Calculated properties

PBEsol run on tetragonal CsZnBi (#129) finished: mean atomic volume = 35 Å³/atom
SOGGA run on hexagonal SrTiB4 (#191) finished: mean atomic volume = 11 Å³/atom
PBEsol run on Sc3Sb2Te (C2/c) (remark: doubtful: it relaxed to a cell whose proportions differ from the given one's by over 8%) finished: mean atomic volume = 25 Å³/atom
TPSS run on beta-molybdenum disilicide (#180), -1.5% uniaxial deformation along [11-20] finished: mean atomic volume = 13 Å³/atom [measured: unstrained MoSi2 (I4/mmm): volume 13.42 Å³/atom (diffraction)]